{"compound": "AsB₄P₃", "space_group": "No. 215", "method": "RPA@r2SCAN", "energy of mixing ΔE_mix (reference states: BP and BAs, both in space group F-43m) [meV atom⁻¹]": 17.26}
{"compound": "CaPdAgSi2", "space_group": "I-4m2", "system": "(100) surface, 8.4 Å film", "method": "GGA-PBEsol", "work function [eV]": 4.08}
{"compound": "potassium lithium scandium chloride K₂LiScCl₆", "space_group": "No. 87", "system": "Cs_{K}, substituted fraction x = 1/10", "method": "HSE", "theoretical largest gap near EF [eV]": 5.487, "theoretical energy gap between occupied and unoccupied states [eV]": 5.487}
{"compound": "AgAsGa₂Se₂", "space_group": "No. 119", "system": "(1 0 0) slab, film thickness 4.0 Å", "method": "HSE12", "conduction band minimum below the vacuum level [eV]": 3.82}
{"compound": "yttrium zinc nickel germanide YZnNiGe₂", "space_group": "No. 119", "system": "(1 0 0) slab, film thickness 4.0 Å", "method": "BEEF-vdW", "work function [eV]": 4.23}
{"compound": "PdAgZnIn", "space_group": "F-43m", "system": "(110) surface, 6.8 Å film", "method": "r²SCAN", "work function [eV]": 4.47}
{"compound": "Ba5Nb4O15", "space_group": "P-3m1", "system": "Se substituting for O (site 3 of 3), 1 in 15", "method": "DD-r2SCANH", "theoretical largest gap near EF [eV]": 2.983, "theoretical energy gap between occupied and unoccupied states [eV]": 2.983, "experiment": "undoped Ba5Nb4O15 (P-3m1): band gap 3.59 eV (powder, UV-vis diffuse reflectance)"}
{"compound": "Nb2Se", "space_group": "C2/m", "method": "vdW-DF-cx", "remark": "doubtful: it includes the strain energy of another functional's geometry", "formation energy [eV per atom]": -0.53}
{"compound": "CuSiO3", "space_group": "Pmma", "method": "HLE16", "remark": "not the ground state", "maximum atom-resolved spin moment [μB]": 0.544}
{"compound": "Ca₄Mg₅Sc intermetallic", "space_group": "No. 123", "system": "(1 1 0) slab, film thickness 8.0 Å", "method": "GGA-PBEsol", "theoretical electronic band gap [eV]": 0.00}
{"compound": "CdZn5S3Se3", "space_group": "R3", "method": "HSE", "theoretical largest gap near EF [eV]": 2.317, "theoretical energy gap between occupied and unoccupied states [eV]": 2.317}
{"compound": "lanthanum manganese nitride La₃Mn₂N₅", "space_group": "No. 71", "system": "(1 0 0) slab, film thickness 3.6 Å", "method": "PBEsol+SOC", "remark": "not the ground state", "near-Fermi-level density of states (DOS, window half-width ≈ 0.2 eV) [states/eV per atom]": 0.310, "maximum atom-resolved spin moment [μB]": 3.317, "maximum magnitude of the site-projected orbital moment [μB]": 0.019}
{"compound": "Sb₄Te₃", "space_group": "No. 166", "system": "Ca_{Sb} (6-fold site), substituted fraction x = 1/16", "method": "HSE", "theoretical energy gap between occupied and unoccupied states [eV]": 0.000}
{"compound": "titanium vanadium germanide TiVGe", "space_group": "No. 62", "system": "(1 0 0) slab, film thickness 6.6 Å", "method": "GGA-PBEsol", "DOS spin polarization near EF [%]": 8.44, "maximum atom-resolved spin moment [μB]": 1.522}
{"compound": "tin sulfide SnS", "space_group": "No. 87", "system": "(1 0 0) slab, film thickness 16.6 Å", "method": "HISS", "ionisation energy [eV]": 5.75, "experiment": "SnS (Pnma): ionisation energy 4.71 eV (single crystal, (100) face, XPS valence band edge and secondary electron cutoff)"}
{"compound": "Ca₂Pt₄AgGa₃ intermetallic", "space_group": "No. 115", "system": "neutral V_{Pt} (site 3 of 3), supercell size: 40 atoms, reference: pure elements", "method": "r2SCAN+SOC", "remark": "doubtful: it includes the strain energy of another functional's geometry", "formation enthalpy [eV]": 1.11}
{"compound": "manganese chromium aluminum selenide Mn₂Cr₃AlSe₈", "space_group": "No. 166", "system": "As_{Se} (next to 3 Cr and 1 Mn), substituted fraction x = 1/16", "method": "r²SCAN", "M_tot per cell [μB]": 37, "maximum atom-resolved spin moment [μB]": 4.346}
{"compound": "Y2NiAl4Si2", "space_group": "I4/mmm", "system": "(001) surface, 9.5 Å film", "method": "LDA", "remark": "doubtful: it includes the strain energy of another functional's geometry", "surface energy γ [J/m²]": 1.36}
{"compound": "Fe₃Ir intermetallic", "space_group": "No. 166", "method": "HSE", "magnetic moment [μB/atom]": 2.45}
{"compound": "Y8GaP3Se4", "space_group": "R-3m", "system": "Te substituting for Se (site 2 of 2), 1 in 8", "method": "GGA-PBEsol", "near-Fermi-level density of states (DOS, window half-width ≈ 0.4 eV) [states/eV per atom]": 0.314}
{"compound": "AlBN₂", "space_group": "No. 115", "system": "neutral V_{N} (next to 2 Al and 2 B), supercell of 32 atoms", "method": "LDA", "remark": "doubtful", "M_tot per cell [μB]": 0.500, "maximum atom-resolved spin moment [μB]": 0.045}
{"compound": "Sc₂RuBi intermetallic", "space_group": "No. 123", "method": "GGA-PBEsol", "lowest ω_opt(Γ) (< 0 if imaginary) [cm-1]": 57.54}
{"compound": "CsKAs2F8", "space_group": "C2", "method": "GGA-PBEsol", "formation energy [eV per atom]": -2.43}
{"compound": "AgZnGa", "space_group": "P3m1", "system": "Al substituting for Ga, 1 in 9", "method": "GGA-PBEsol", "ΔE_sub [eV]": -0.05}
{"compound": "AuCu3Zn4", "space_group": "P4/mmm", "system": "neutral Au vacancy, 32-atom cell, from the pure elements", "method": "r²SCAN", "formation enthalpy [eV]": 1.11}
{"compound": "Br₂Cs₂ORb₂", "space_group": "No. 139", "system": "Cl_{O}, substituted fraction x = 1/5", "method": "r2SCAN+D3(BJ)", "remark": "doubtful: it includes the strain energy of another functional's geometry", "ΔE_sub [eV]": 0.04}
{"compound": "BaSO4", "space_group": "Pnma", "system": "(100) surface, 8.8 Å film", "method": "HSE", "surface energy γ [J/m²]": 0.52}
{"compound": "Ti₅MoMn₆ intermetallic", "space_group": "No. 71", "system": "(0 0 1) slab, film thickness 18.7 Å", "method": "GGA-PBEsol", "average nearest-neighbour interatomic distance [Å]": 2.513, "z_max − z_min of the slab's atomic positions [Å]": 16.73, "shortest interatomic distance [Å]": 2.462}
{"compound": "Cu₂MgS₃SiTe", "space_group": "No. 31", "method": "HSE", "energy of mixing ΔE_mix (reference states: MgCu₂SiS₄ and MgCu₂SiTe₄, both in space group Pmn21) [meV atom⁻¹]": 46.54}
{"compound": "CdMgSSeTe₂Zn₂", "space_group": "No. 1", "method": "GGA-PBEsol", "formation energy [eV per atom]": -0.65}
{"compound": "MoRu₂Al intermetallic", "space_group": "No. 123", "system": "(1 1 0) slab, film thickness 8.4 Å", "method": "r2SCAN+SOC", "remark": "doubtful: it includes the strain energy of another functional's geometry", "surface energy γ [J/m²]": 2.66}
{"compound": "Co2Ag3Al3", "space_group": "Cm", "system": "(010) surface, 7.2 Å film", "method": "PET-OMat-S (machine-learned potential)", "surface energy γ [J/m²]": 1.35}